With r²SCAN, we obtain for AlRh2Np2 (No. 127) an average volume per atom of 20.1 Å3/atom.
Calculations on Ga3In5P4As4 (No. 8) (+0.5% biaxial strain in the (010) plane) with SevenNet-0 (machine-learned potential) yield an average volume per atom of 25.7 Å3/atom.
Calculations on Ag2BaGeSSe3 (No. 8) (-0.75% uniaxial strain along [100]) with GGA-PBEsol yield an average volume per atom of 25.0 Å3/atom.
Calculations on SnFeTh2N2As2 (No. 115) with rSCAN yield an average volume per atom of 19.6 Å3/atom.
Calculations on NiCuSr2O3Se (No. 129) with r²SCAN yield an average volume per atom of 15.3 Å3/atom.
Calculations on MnP-type MoAs (+1.5% uniaxial strain along [010]) with HSE yield an average volume per atom of 16.0 Å3/atom.
With AM05, we obtain for Zr5C4O (Immm) an average volume per atom of 12.6 Å3/atom.
With r²SCAN, we obtain for FeMn (No. 221) (remark: doubtful) an average volume per atom of 13.3 Å3/atom.
Calculations on SnHgCu2STe3 (No. 8) (+1% uniaxial strain along [010]) with PET-OMAD-S (machine-learned potential) yield an average volume per atom of 27.2 Å3/atom.
Experiment gives unstrained SnBa3O (Pm-3m) a volume of 32.34 Å³/atom (diffraction). Calculations on antiperovskite SnBa3O (+3% biaxial strain in the (001) plane) with r²SCAN+SOC yield an average volume per atom of 34.1 Å3/atom.
Calculations on NbTi3Se3Te5 (No. 156) with r²SCAN+rVV10 yield an average volume per atom of 26.0 Å3/atom.
With GGA-PBEsol, we obtain for MoSr3O6 (No. 12) (at 5 GPa) an average volume per atom of 14.0 Å3/atom.
Calculations on In4NP3 (No. 156) with HSE yield an average volume per atom of 23.0 Å3/atom.
With optB88-vdW, we obtain for Hg4MgSeTe4 (No. 44) an average volume per atom of 33.5 Å3/atom.
With HSE, we obtain for Cs3SbO4 (No. 44) (remark: doubtful: two programs disagree under PBEsol) an average volume per atom of 27.2 Å3/atom.
Calculations on Ga2Al4P3As3 (Pm) (-1.5% biaxial strain in the (001) plane) with GFN1-xTB (tight binding) yield an average volume per atom of 21.5 Å3/atom.
With PET-OMat-S (machine-learned potential), we obtain for LiS (No. 225) an average volume per atom of 16.1 Å3/atom.
With r²SCAN, we obtain for FeTa2Si2 (No. 127) (at 8 GPa) an average volume per atom of 13.6 Å3/atom.
With PET-OMat-S (machine-learned potential), we obtain for Bi2Sr5OTe (No. 123) an average volume per atom of 34.1 Å3/atom.
Calculations on Ni7Fe2 (No. 189) (+1.2% biaxial strain in the (10-10) plane) with r²SCAN yield an average volume per atom of 11.0 Å3/atom.
Calculations on Sc4CSeS2 (Imma) (Imma order with 62% unlike pairs) with PET-OMAD-S (machine-learned potential) yield an average volume per atom of 16.7 Å3/atom.
Calculations on Zn4P (Pm-3m) with r²SCAN yield an average volume per atom of 20.3 Å3/atom.
Calculations on Zn4SSe3 (Pmm2) with GGA-PBEsol yield an average volume per atom of 21.5 Å3/atom.
Calculations on C2H3P (Cmc21) with r²SCAN+D3(BJ) (remark: doubtful: two programs disagree under rVV10) yield an average volume per atom of 13.2 Å3/atom.
Calculations on AlGa2NAs2 (No. 164) with GGA-PBEsol yield an average volume per atom of 15.4 Å3/atom.
Calculations on In9SnBi2 (P4/mmm) (+1% biaxial strain in the (001) plane) with GGA-PBEsol yield an average volume per atom of 26.9 Å3/atom.
Experiment gives Tl2O (R-3m) a volume of 22.51 Å³/atom (diffraction). With DFT-LDA, we obtain for Tl2O (R-3m) an average volume per atom of 21.4 Å3/atom.
With GFN1-xTB (tight binding), we obtain for Si2C3 (C2/m) an average volume per atom of 10.4 Å3/atom.
In the lab, unstrained Cu2La2O5 (Pbam) shows a volume of 12.52 Å³/atom (296 K, diffraction). Calculations on Cu2La2O5 (No. 55) (-1.6% biaxial strain in the (100) plane) with HSE yield an average volume per atom of 12.3 Å3/atom.
With r²SCAN+D3(BJ)-ATM+SOC, we obtain for WTaSSe3 (No. 164) an average volume per atom of 20.9 Å3/atom.
With PET-OMAD-S (machine-learned potential), we obtain for SnHg3Se2Te2 (No. 123) an average volume per atom of 25.8 Å3/atom.
Calculations on Al3NiNb2 (No. 194) (-1.2% biaxial strain in the (10-10) plane) with MACE-MPA-0 (machine-learned potential) yield an average volume per atom of 14.9 Å3/atom.